Simulation summary

Compound, Symmetry, Case, lab value, Theory, Remark, Calculated band gap [eV]
CoTi2Si2(100) slab, "P4/mbm, tetragonal", 5.9 Å thin film, -, HSEsol, -, 0.00
SrCaCu4O6, "Pmm2, orthorhombic", -, -, r2SCAN meta-GGA, -, 0.00
ordered PtS0.5Se1.5, "Cm, monoclinic", "nanosheet, 1-layer-thick film", -, HSE06+D3(BJ), -, 1.97
Ga3Al2P4Sb(010) slab, "Cm, monoclinic", 3.9 Å thin film, -, DFT-LDA, -, 1.83
NiSbAs, "Pmn21, orthorhombic", -, -, WC, -, 0.00
BaSrRu2Te2O12, "C2, monoclinic", -, -, HSE06 hybrid DFT, -, 2.00
Sr4Ca3Zn2, C2/m, "(010) surface, 6.3 Å film", -, r2SCAN meta-GGA, -, 0.00
VCl3, C2/m, -, "VCl3 (R-3): band gap = 2.08 eV (film, 1 layer, 4.3 K, scanning tunnelling spectroscopy)", HSE06+D3(BJ), doubtful, 2.54
IrSn4(010) slab, "Ccce, orthorhombic", 23.0 Å thin film, "bulk IrSn4 (I41/acd): band gap = 0 eV (a metal, no gap)", HSE06 hybrid DFT, -, 0.00
In2PSb, I-42d, -, -, HSE06 hybrid DFT, -, 0.72
Ta5Mo(100) slab, "C2/m, monoclinic", 19.6 Å thin film, -, HSE06 hybrid DFT, -, 0.00
RbKCd2As2, "P-3m1, trigonal", -, -, HSE06 hybrid DFT, -, 0.40
Y4Ni4Ga, "C2/m, monoclinic", -, -, HSE06 hybrid DFT, -, 0.00
NaMn3O6(100) slab, "C2/m, monoclinic", 9.4 Å thin film, -, LDA+U, -, 0.00
Ir4Co5(100) slab, "I4/mmm, tetragonal", 7.7 Å thin film, -, HISS, -, 0.00
rock-salt plutonium antimonide(001) slab, -, 15.4 Å thin film, -, DFT (PBEsol), -, 0.00
In4AlP3As2, "I-4m2, tetragonal", -, -, HSE06 hybrid DFT, -, 1.41
Pd2In, Pnma, "(010) surface, 6.3 Å film", -, DFT (PBEsol), -, 0.00
MoVTe4, "Cm, monoclinic", -, -, mBEEF, -, 0.00
Bi2YInO6, Pc, -, -, HSE06 hybrid DFT, -, 4.18
Pd6MnNiS8, "P2/m, monoclinic", -, -, HSE06 hybrid DFT, -, 0.00
Ga5NPAs3(010) slab, "Cm, monoclinic", 7.6 Å thin film, -, r2SCAN meta-GGA, -, 1.67
Mn2Ag2AlS6(010) slab, "C2/m, monoclinic", 5.1 Å thin film, -, r2SCAN meta-GGA, -, 0.00
SrCaYO3, C2/m, -, -, HSE06 hybrid DFT, -, 0.00
α-NbPt3(100) slab, -, 4.6 Å thin film, -, r2SCAN+SOC, -, 0.00
Zn3Al(110) slab, "P4/mmm, tetragonal", 5.9 Å thin film, -, r2SCAN+D3(BJ), -, 0.00
NiSn, -, "slab model of the (11-20) surface, ≈14 Å thick, Sn → Ge substitution at the outermost Sn sites", -, HSE06 hybrid DFT, -, 0.00
Rh3Ni4, I4/mmm, -, -, r2SCAN meta-GGA, -, 0.00
CaMoO4, I41/amd, "(110) surface, 5.2 Å film", "bulk CaMoO4 (I41/a): band gap = 4.76 eV (single crystal, optical absorption edge)", HSE06 hybrid DFT, -, 5.63
Sc3In2Se6, -, "slab model of the (010) surface, roughly 12 angstroms thick, using the ordered phase's crystallographic axes, outermost indium atoms replaced by bismuth", -, HISS+SOC, -, 0.00
Ba4Bi2S, "I4/mmm, tetragonal", -, -, AM05, -, 0.51
GeSiC, I41md, "(100) surface, 10.0 Å film", -, DFT-LDA, -, 0.00